Simulation summary

Within Boltzmann equation in r²SCAN+rVV10, CdI2-type MgBr2 (P-3m1) is found to have a fraction of the phonon thermal conductivity carried by interband tunneling at 300 K (r2SCAN BTE) of 2.00 %, a κph anisotropy ratio (max/min, 300 K, r2SCAN-BTE) of 6.45, a lowest directional κL at 300 K (r2SCAN, phonon BTE) of 0.96 W/m-K, a ⟨Γ/ω⟩ (phonon BTE, r2SCAN, 300 K) of 4.20 % and a r2SCAN BTE lattice thermal conductivity at 300 K, averaged over x, y and z of 4.44 W/m-K. MgAl10O16 (R3m) was studied in Boltzmann equation in r²SCAN, where its fraction of the phonon thermal conductivity carried by interband tunneling at 300 K (r2SCAN BTE) equals 6.02 %, its κph anisotropy ratio (max/min, 300 K, r2SCAN-BTE) equals 1.03, its lowest directional κL at 300 K (r2SCAN, phonon BTE) equals 25.18 W/m-K, its ⟨Γ/ω⟩ (phonon BTE, r2SCAN, 300 K) equals 0.81 % and its r²SCAN-calculated mean κph at 300 K equals 25.75 W/m-K. yttrium zirconium oxide (Y2ZrO5) (No. 62) was studied in Boltzmann equation in r²SCAN, where its fraction of the phonon thermal conductivity carried by interband tunneling at 300 K (r2SCAN BTE) equals 10.01 %, its κph anisotropy ratio (max/min, 300 K, r2SCAN-BTE) equals 1.31, its lowest directional κL at 300 K (r2SCAN, phonon BTE) equals 5.85 W/m-K, its mean phonon Γ/ω (r2SCAN, 300 K) equals 1.9 % and its r2SCAN BTE lattice thermal conductivity at 300 K, averaged over x, y and z equals 6.76 W/m-K. Within Boltzmann equation in r²SCAN, NaGaO2 (Pna21) is found to have a fraction of the phonon thermal conductivity carried by interband tunneling at 300 K (r2SCAN BTE) of 4.40 %, a κph anisotropy ratio (max/min, 300 K, r2SCAN-BTE) of 1.32, a lowest directional κL at 300 K (r2SCAN, phonon BTE) of 7.99 W/m-K, a ⟨Γ/ω⟩ (phonon BTE, r2SCAN, 300 K) of 1.77 % and a r²SCAN-calculated mean κph at 300 K of 9.44 W/m-K. Ga11O15N (No. 1) was studied in Boltzmann equation in r²SCAN, where its fraction of the phonon thermal conductivity carried by interband tunneling at 300 K (r2SCAN BTE) equals 4.61 %, its κph anisotropy ratio (max/min, 300 K, r2SCAN-BTE) equals 1.22, its lowest directional κL at 300 K (r2SCAN, phonon BTE) equals 11.77 W/m-K, its ⟨Γ/ω⟩ (phonon BTE, r2SCAN, 300 K) equals 1.68 % and its r²SCAN-calculated mean κph at 300 K equals 13.0 W/m-K. ordered In1.75Ga0.25O3 (No. 15) was studied in Boltzmann equation in r²SCAN, where its fraction of the phonon thermal conductivity carried by interband tunneling at 300 K (r2SCAN BTE) equals 8.70 %, its κph anisotropy ratio (max/min, 300 K, r2SCAN-BTE) equals 1.10, its lowest directional κL at 300 K (r2SCAN, phonon BTE) equals 8.73 W/m-K, its ⟨Γ/ω⟩ (phonon BTE, r2SCAN, 300 K) equals 1.97 % and its r²SCAN-calculated mean κph at 300 K equals 9.1 W/m-K. Within Boltzmann equation in r²SCAN, Mg2SeS (P-4m2) is found to have a fraction of the phonon thermal conductivity carried by interband tunneling at 300 K (r2SCAN BTE) of 0.32 %, a κph anisotropy ratio (max/min, 300 K, r2SCAN-BTE) of 1.29, a lowest directional κL at 300 K (r2SCAN, phonon BTE) of 17.12 W/m-K, a ⟨Γ/ω⟩ (phonon BTE, r2SCAN, 300 K) of 0.71 %, a r2SCAN BTE lattice thermal conductivity at 300 K, averaged over x, y and z of 20.41 W/m-K and an isotropically averaged lattice contribution to the thermal conductivity for a crystallite size of 20 nm at 300 K (DFT, r2SCAN) of 5.02 W/m-K. Within Boltzmann equation in r²SCAN, Li2ZnSiTe4 (I-42m) is found to have a fraction of the phonon thermal conductivity carried by interband tunneling at 300 K (r2SCAN BTE) of 1.21 %, a κph anisotropy ratio (max/min, 300 K, r2SCAN-BTE) of 2.13, a lowest directional κL at 300 K (r2SCAN, phonon BTE) of 3.26 W/m-K, a ⟨Γ/ω⟩ (phonon BTE, r2SCAN, 300 K) of 1.06 % and a r²SCAN-calculated mean κph at 300 K of 5.7 W/m-K. 1T-SnSe2 (P-3m1) was studied in Boltzmann equation in r²SCAN+rVV10, where its fraction of the phonon thermal conductivity carried by interband tunneling at 300 K (r2SCAN BTE) equals 1.00 %, its κph anisotropy ratio (max/min, 300 K, r2SCAN-BTE) equals 6.36, its lowest directional κL at 300 K (r2SCAN, phonon BTE) equals 1.53 W/m-K, its ⟨Γ/ω⟩ (phonon BTE, r2SCAN, 300 K) equals 1.50 % and its r2SCAN BTE lattice thermal conductivity at 300 K, averaged over x, y and z equals 7.00 W/m-K. Experiment gives it a thermal conductivity of 0.9 W/(m K) (single crystal, along c, 300 K, laser flash). ZnSnAsP (No. 24) was studied in Boltzmann equation in r²SCAN+rVV10, where its fraction of the phonon thermal conductivity carried by interband tunneling at 300 K (r2SCAN BTE) equals 0.38 %, its κph anisotropy ratio (max/min, 300 K, r2SCAN-BTE) equals 1.11, its lowest directional κL at 300 K (r2SCAN, phonon BTE) equals 23.29 W/m-K, its ⟨Γ/ω⟩ (phonon BTE, r2SCAN, 300 K) equals 0.88 % and its r²SCAN+rVV10 κl,avg at T = 300 K equals 24.5 W/m-K. In the lab, ZnSnAsP (alloy, I-42d) shows a thermal conductivity of 2.3 W/(m K) (300 K, flash thermal diffusivity). Within Boltzmann equation in r²SCAN+rVV10, defect chalcopyrite ZnIn2Te4 is found to have a fraction of the phonon thermal conductivity carried by interband tunneling at 300 K (r2SCAN BTE) of 1.46 %, a κph anisotropy ratio (max/min, 300 K, r2SCAN-BTE) of 1.06, a lowest directional κL at 300 K (r2SCAN, phonon BTE) of 3.38 W/m-K, a ⟨Γ/ω⟩ (phonon BTE, r2SCAN, 300 K) of 1.01 %, a r2SCAN BTE lattice thermal conductivity at 300 K, averaged over x, y and z of 3.52 W/m-K and an average lattice thermal conductivity at 300 K for a grain size of 50 nm (r2SCAN+rVV10) of 1.6 W/m-K. When it is measured, the thermal conductivity is 2.1 W/(m K) (300 K). Within Boltzmann equation in r²SCAN+rVV10, strontium indium sulfide (Sr2In2S5) (No. 164) is found to have a fraction of the phonon thermal conductivity carried by interband tunneling at 300 K (r2SCAN BTE) of 2.07 %, a κph anisotropy ratio (max/min, 300 K, r2SCAN-BTE) of 4.27, a lowest directional κL at 300 K (r2SCAN, phonon BTE) of 1.69 W/m-K, a ⟨Γ/ω⟩ (phonon BTE, r2SCAN, 300 K) of 1.81 % and a ⟨κ_latt⟩ at 300 K (r2SCAN, plus dispersion for layers and chains) of 5.37 W/m-K. Within Boltzmann equation in r²SCAN, scandium tungsten oxide (Sc2WO6) (No. 136) is found to have a fraction of the phonon thermal conductivity carried by interband tunneling at 300 K (r2SCAN BTE) of 6.16 %, a maximum-to-minimum directional phonon thermal conductivity ratio at 300 K from the r²SCAN functional of 1.09, a lowest directional κL at 300 K (r2SCAN) of 9.58 W/m-K, a mean phonon Γ/ω (r2SCAN, 300 K) of 2.3 % and a r2SCAN BTE lattice thermal conductivity at 300 K, averaged over x, y and z of 10.15 W/m-K. potassium thorium oxide (K4ThO4) (No. 12) was studied in Boltzmann equation in r²SCAN, where its fraction of the phonon thermal conductivity carried by interband tunneling at 300 K (r2SCAN BTE) equals 5.79 %, its κph anisotropy ratio (max/min, 300 K, r2SCAN-BTE) equals 2.75, its lowest directional κL at 300 K (r2SCAN) equals 2.19 W/m-K, its ⟨Γ/ω⟩ (phonon BTE, r2SCAN, 300 K) equals 3.52 % and its r2SCAN BTE lattice thermal conductivity at 300 K, averaged over x, y and z equals 3.74 W/m-K. Within Boltzmann equation in r²SCAN+rVV10, Bi2AlSe4Br (No. 12) is found to have a fraction of the phonon thermal conductivity carried by interband tunneling at 300 K (r2SCAN BTE) of 8.00 %, a κph anisotropy ratio (max/min, 300 K, r2SCAN-BTE) of 4.82, a lowest directional κL at 300 K (r2SCAN, phonon BTE) of 0.46 W/m-K, a ⟨Γ/ω⟩ (phonon BTE, r2SCAN, 300 K) of 3.30 % and a r2SCAN BTE lattice thermal conductivity at 300 K, averaged over x, y and z of 1.35 W/m-K. ordered Hf0.25Zr0.75O2 (No. 121) was studied in Boltzmann equation in r²SCAN, where its fraction of the phonon thermal conductivity carried by interband tunneling at 300 K (r2SCAN BTE) equals 23.00 %, its κph anisotropy ratio (max/min, 300 K, r2SCAN-BTE) equals 1.25, its lowest directional κL at 300 K (r2SCAN) equals 3.03 W/m-K, its ⟨Γ/ω⟩ (phonon BTE, r2SCAN, 300 K) equals 6.10 % and its r2SCAN BTE lattice thermal conductivity at 300 K, averaged over x, y and z equals 3.54 W/m-K. Within Boltzmann equation in r²SCAN+rVV10, platinum indium selenide (Pt2InSe3) (No. 164) is found to have a fraction of the phonon thermal conductivity carried by interband tunneling at 300 K (r2SCAN BTE) of 5.68 % and a ⟨Γ/ω⟩ (phonon BTE, r2SCAN, 300 K) of 1.37 %. Within Boltzmann equation in r²SCAN+D4, zirconium sulfide (ZrS3) (No. 11) is found to have a fraction of the phonon thermal conductivity carried by interband tunneling at 300 K (r2SCAN BTE) of 1.00 %, a r2SCAN BTE lattice thermal conductivity at 300 K, averaged over x, y and z of 12.07 W/m-K, an average frequency-normalised phonon broadening at 300 K from r2SCAN including dispersion interactions of 1.1 %, a lowest directional κL at 300 K (r2SCAN, phonon BTE) of 1.45 W/m-K and a r2SCAN+rVV10 anisotropy ratio (max/min) of the lattice thermal conductivity at 300 K of 16.11. Within Boltzmann equation in r²SCAN, antifluorite Li2O is found to have a fraction of the phonon thermal conductivity carried by interband tunneling at 300 K (r2SCAN BTE) of 2.80 %, a κph anisotropy ratio (max/min, 300 K, r2SCAN-BTE) of 1.00, a lowest directional κL at 300 K (r2SCAN, phonon BTE) of 22.40 W/m-K, a ⟨Γ/ω⟩ (phonon BTE, r2SCAN, 300 K) of 2.07 % and a r²SCAN-calculated mean κph at 300 K of 22.4 W/m-K. zinc gallium sulfide (ZnGa2S4) (No. 111) was studied in Boltzmann equation in r²SCAN, where its fraction of the phonon thermal conductivity carried by interband tunneling at 300 K (r2SCAN BTE) equals 0.00 %, its κph anisotropy ratio (max/min, 300 K, r2SCAN-BTE) equals 1.18, its lowest directional κL at 300 K (r2SCAN, phonon BTE) equals 14.10 W/m-K, its ⟨Γ/ω⟩ (phonon BTE, r2SCAN, 300 K) equals 0.70 % and its r2SCAN BTE lattice thermal conductivity at 300 K, averaged over x, y and z equals 15.83 W/m-K. Within Boltzmann equation in r²SCAN, gahnite (ZnAl2O4) is found to have a fraction of the phonon thermal conductivity carried by interband tunneling at 300 K (r2SCAN BTE) of 3.32 %, a κph anisotropy ratio (max/min, 300 K, r2SCAN-BTE) of 1.00, a lowest directional κL at 300 K (r2SCAN, phonon BTE) of 29.18 W/m-K, a mean phonon Γ/ω (r2SCAN, 300 K) of 0.8 % and a r2SCAN BTE lattice thermal conductivity at 300 K, averaged over x, y and z of 29.18 W/m-K. Experiment gives it a thermal conductivity of 27.3 W/(m K) (ceramic, 97.0% dense, xenon flash). bismuth indium telluride (BiInTe) (No. 62) was studied in Boltzmann equation in r²SCAN, where its fraction of the phonon thermal conductivity carried by interband tunneling at 300 K (r2SCAN BTE) equals 1.81 %, its κph anisotropy ratio (max/min, 300 K, r2SCAN-BTE) equals 4.67, its lowest directional κL at 300 K (r2SCAN, phonon BTE) equals 0.94 W/m-K, its ⟨Γ/ω⟩ (phonon BTE, r2SCAN, 300 K) equals 1.00 % and its r²SCAN-calculated mean κph at 300 K equals 2.32 W/m-K. Within Boltzmann equation in r²SCAN+rVV10, Cu2BeSiTe4 (No. 121) is found to have a fraction of the phonon thermal conductivity carried by interband tunneling at 300 K (r2SCAN BTE) of 0.53 %, a κph anisotropy ratio (max/min, 300 K, r2SCAN-BTE) of 1.29, a lowest directional κL at 300 K (r2SCAN, phonon BTE) of 12.27 W/m-K, a ⟨Γ/ω⟩ (phonon BTE, r2SCAN, 300 K) of 0.86 % and a r2SCAN BTE lattice thermal conductivity at 300 K, averaged over x, y and z of 14.64 W/m-K. BeSiAsP (No. 9) was studied in Boltzmann equation in r²SCAN, where its fraction of the phonon thermal conductivity carried by interband tunneling at 300 K (r2SCAN BTE) equals 0.09 %, its κph anisotropy ratio (max/min, 300 K, r2SCAN-BTE) equals 1.09, its lowest directional κL at 300 K (r2SCAN, phonon BTE) equals 73.38 W/m-K, its ⟨Γ/ω⟩ (phonon BTE, r2SCAN, 300 K) equals 0.26 %, its r2SCAN BTE lattice thermal conductivity at 300 K, averaged over x, y and z equals 76.04 W/m-K and its isotropically averaged lattice contribution to the thermal conductivity for a crystallite size of 20 nm at 300 K (DFT, r2SCAN) equals 7.07 W/m-K.